Calculated properties

With HSE06+D3, we obtain for zinc-blende BeTe a computed minimum direct band gap of 4.42 eV, a computed electronic band gap Eg with SOC included of 2.21 eV, a volumetric mass density of 5.33 g/cc and an energy above the convex hull of competing phases of -451 meV/atom. Measurements on BeTe (F-43m) find a smallest direct gap of 4.1 eV (298 K), a band gap of 2.8 eV (zinc blende, 300 K, indirect, optical reflection) and a density of 5.09 g/cm³ (zincblende, calculated density).
With HSE, we obtain for Cs3Sr2Cl7 [I4/mmm] a computed minimum direct band gap of 6.33 eV.
Calculations on triclinic Ba2NiZr3F20 [P1, No. 1] with HSE yield a computed minimum direct band gap of 3.83 eV.
With HSE, we obtain for orthorhombic Rb3I2Br [Immm, No. 71] a computed minimum direct band gap of 4.92 eV.
Calculations on orthorhombic CaTeO4 [Pbcn, No. 60] with HSE yield a computed minimum direct band gap of 4.39 eV.
Calculations on orthorhombic MgSn2O5 [Cmcm, No. 63] with HSE yield a computed minimum direct band gap of 3.84 eV, a computed electronic band gap Eg with SOC included of 3.67 eV, a volumetric mass density of 5.49 g/cc and an energy above the convex hull of competing phases of 46 meV/atom.
With HSE, we obtain for NaHoHf2O6 [Imm2] (remark: 4f levels left out) a computed minimum direct band gap of 6.01 eV.
Calculations on BaSi6N8 [Imm2] with HSE yield a computed minimum direct band gap of 4.94 eV.
With HSE, we obtain for SrCaGa4O8 [P21/c] a computed minimum direct band gap of 4.88 eV, a computed electronic band gap Eg with SOC included of 4.88 eV, a volumetric mass density of 4.56 g/cc and an energy above the convex hull of competing phases of 7 meV/atom.
With r²SCAN+U, we obtain for tetragonal NiTaO4 [I41md, No. 109] a computed minimum direct band gap of 0.94 eV.
With HSE, we obtain for Ba4SnS5 [I4] a computed minimum direct band gap of 2.94 eV.
With HSE, we obtain for tetragonal Cu2AlBSe4 [I-4, No. 82] a computed minimum direct band gap of 2.64 eV.
Calculations on orthorhombic CaTi5O11 [Pnma, No. 62] with HSE yield a computed minimum direct band gap of 4.50 eV.
Calculations on rhombohedral Al2CS [R-3m, No. 166] with HSE yield a computed minimum direct band gap of 4.03 eV.
With HSE, we obtain for orthorhombic K2NaInAs2 [Ibam, No. 72] a computed minimum direct band gap of 1.42 eV.
Calculations on HgBeTe2 [I-42d] with HSE yield a computed minimum direct band gap of 1.83 eV.
Calculations on fergusonite LaNbO4 [C2/c, No. 15] with HSE yield a computed minimum direct band gap of 5.44 eV. Measurements on it find a band gap of 4.35 eV (monoclinic fergusonite, powder, UV-vis diffuse reflectance).
With HSE, we obtain for monoclinic Sn3WO6 [C2/c, No. 15] a computed minimum direct band gap of 1.86 eV, a volumetric mass density of 6.28 g/cc and an energy above the convex hull of competing phases of 190 meV/atom.
Calculations on monoclinic SrGaTaO5 [C2/c, No. 15] with HSE yield a computed minimum direct band gap of 5.34 eV, a computed electronic band gap Eg with SOC included of 5.24 eV, a volumetric mass density of 6.33 g/cc and an energy above the convex hull of competing phases of -12 meV/atom.
With HSE, we obtain for La2TaNbO8 [I-4m2] (no spin) a computed minimum direct band gap of 6.09 eV and a volumetric mass density of 5.71 g/cc.
With r²SCAN+U, we obtain for TiV3O9 [C2/m] a computed minimum direct band gap of 0.52 eV.
Calculations on tetragonal In2SbAs [P-4m2, No. 115] with HSE yield a computed minimum direct band gap of 0.14 eV. When InAs0.50Sb0.50 (alloy, zinc blende, F-43m) is measured, the band gap is 0.11 eV (film, 5 K, magneto-infrared transmission).
With HSE, we obtain for δ-WO3 a computed minimum direct band gap of 3.18 eV and a computed electronic band gap Eg with SOC included of 3.16 eV. In the lab, it shows a band gap of 2.6 eV (δ (triclinic), before transition to ε phase near -40 C).
Calculations on monoclinic TiW2O8 [P2/c, No. 13] with HSE yield a computed minimum direct band gap of 3.87 eV, a computed electronic band gap Eg with SOC included of 3.71 eV, a volumetric mass density of 7.01 g/cc and an energy above the convex hull of competing phases of 105 meV/atom.
With r²SCAN+rVV10, we obtain for rock-salt CoO [Fm-3m] a computed minimum direct band gap of 1.39 eV.
With HSE, we obtain for Sr2AlSbO6 [Fm-3m] a computed minimum direct band gap of 4.13 eV.
Calculations on monoclinic ZnC4N2H14Br4 [P21/c, No. 14] with HSE yield a computed minimum direct band gap of 4.24 eV and a computed electronic band gap Eg with SOC included of 4.10 eV.
With r²SCAN, we obtain for Co3O4 [Fd-3m] a computed minimum direct band gap of 1.32 eV.
Calculations on triclinic Cu2ZnSiTeSe3 [P1, No. 1] with HSE yield a computed minimum direct band gap of 1.76 eV and a computed electronic band gap Eg with SOC included of 1.64 eV.
With r²SCAN, we obtain for PdCr2O6 [Pnnm] a computed minimum direct band gap of 0.64 eV.
With r²SCAN, we obtain for monoclinic Ni2V2O7 [P21/c, No. 14] a computed minimum direct band gap of 2.02 eV.
With HSE, we obtain for Sb6O8S [R-3] a computed minimum direct band gap of 3.06 eV, a computed electronic band gap Eg with SOC included of 2.79 eV, a volumetric mass density of 5.62 g/cc and an energy above the convex hull of competing phases of 84 meV/atom.